DFT results

DFT (PBEsol) gives InP in No. 140 an electronic density of states near the Fermi level (within about 0.2 eV) of 0.492 states/eV per atom.
PET-OMAD-S (machine-learned potential) gives Li2SnMoO6 in No. 148 (remark: without LO-TO splitting) a highest optical phonon frequency at Γ of 823 cm⁻¹.
DFT (PBEsol) gives 21R-SiC (+1.5% uniaxial strain along [1-100], other dimensions held) a mean nearest-neighbor separation of 1.893 angstrom, a minimum first-shell distance around C of 1.893 angstrom and a maximum first-shell C–neighbour separation r_max of 1.905 angstrom.
r2SCAN meta-GGA predicts that ordered TaWGe1.5Si2.5 in No. 6 (+2.4% uniaxial strain along [001]) has a maximum first-shell Ge–neighbour separation r_max of 2.813 angstrom and a strain averaged over the two transverse directions of -0.284 %.
SevenNet-0 (machine-learned potential) gives CdHgZnS3 in No. 156 (-3.6% biaxial strain in the (0001) plane, other dimensions held) (remark: without LO-TO splitting) a highest optical phonon frequency at Γ of 325 cm⁻¹.
PET-OMAD-S (machine-learned potential) gives Na2SnWO6 in No. 148 (-0.75% biaxial strain in the (0001) plane) an E_strain of 1.117 meV per atom and a half-trace of the in-plane stress tensor (compression negative) of -2.065 GPa.
r2SCAN meta-GGA predicts that ScGe2TaO6 in No. 225 (at 1.5 GPa) has an effective mass of electrons of 0.30 m_e.
PET-OMAD-S (machine-learned potential) predicts that Na6CSe in Pmmm has a lowest zone-center optical phonon frequency (negative if imaginary) of -84.69 cm⁻¹.
DFT-LDA predicts that Ti3NbCo12 in Cmmm (remark: doubtful: it includes the strain energy of another functional's geometry) has a formation energy of -0.34 eV/atom.
r²SCAN+D3(BJ) predicts that realgar (AsS) in P21/c (+1.8% shear strain between [010] and [001]) has a mean nearest-neighbor separation of 2.239 angstrom, a minimum first-shell distance around S of 2.237 angstrom and a maximum first-shell S–neighbour separation r_max of 2.254 angstrom.
vdW-DF-cx predicts that CoNi3 in No. 65 has an electronic density of states near the Fermi level (within about 0.2 eV) of 1.381 states/eV per atom, a mean Fermi speed of 2.428 10⁵ m/s, a DOS spin polarization near EF of -77.48 % and a maximum local spin moment of 1.643 Bohr magnetons. Measurements on CoNi3 (Fm-3m) find an ordered moment of 1.9 μB (for Co, neutron diffraction).
DFT (PBE) gives rutile HfO2 (remark: without LO-TO splitting) a highest optical phonon frequency at Γ of 778 cm⁻¹. As measured, HfO2 (P21/c) has a highest zone-centre phonon of 773 cm⁻¹ (Raman scattering).
r2SCAN meta-GGA gives Sr2NbPbO6 in No. 123 an electronic density of states near the Fermi level (within about 0.2 eV) of 0.052 states/eV per atom.
PET-OMat-S (machine-learned potential) predicts that Mg3Cd3S5Se in No. 156 (remark: without LO-TO splitting) has a highest optical phonon frequency at Γ of 365 cm⁻¹.
MACE-MPA-0 (machine-learned potential) predicts that YbYH2O4 in No. 6 (remark: without LO-TO splitting) has a highest optical phonon frequency at Γ of 3637 cm⁻¹.
r2SCAN meta-GGA gives ordered Hf0.5Zr0.5O2 in No. 7 (-0.8% biaxial strain in the (001) plane) a cell volume per atom of 11.1 Å³/atom.
HSEsol gives a sheet of CuF2 (on the lattice of AgF2) a total magnetic moment per atom of 0.33 μB per atom.
r2SCAN meta-GGA gives wurtzite InAs in P63mc a cell volume per atom of 28.5 Å³/atom. Experiment gives InAs (F-43m) a volume of 27.79 Å³/atom (diffraction).
GW (G0W0 from PBE) gives zinc-blende BP in No. 216 a calculated lowest direct band-gap energy E_dir of 4.309 eV. As measured, BP (F-43m) has a smallest direct gap of 4.25 eV (film, photo- and electroreflectance).
LDA+U gives TiSi2GeO8 in P-1 (on the lattice of SnSi2GeO8) (remark: doubtful) an effective mass of electrons of 1.55 m_e.
DFT (PBEsol) gives ordered SrZr0.5Hf0.5O3 in No. 25 (on the lattice of Sr2ZrTiO6) a mean nearest-neighbor separation of 2.123 angstrom and an average nearest-neighbor distance at the 5-coordinate Hf site of 1.999 angstrom.
PET-OMAD-S (machine-learned potential) predicts that V6SiAs in No. 200 has a cell volume per atom of 12.6 Å³/atom.
DFT (PBE) predicts that CrSnS4 in No. 65 has an electronic density of states near the Fermi level (within about 0.2 eV) of 0.497 states/eV per atom, a DOS spin polarization near EF of 69.66 % and a maximum local spin moment of 2.383 Bohr magnetons.
PET-OMat-S+D3(BJ) (machine-learned potential) predicts that InTaCl8 in No. 3 has a Hill shear modulus of 5.26 GPa, a Young's modulus (Voigt–Reuss–Hill average) of 13.24 GPa and a Poisson's ratio (Hill) of 0.257.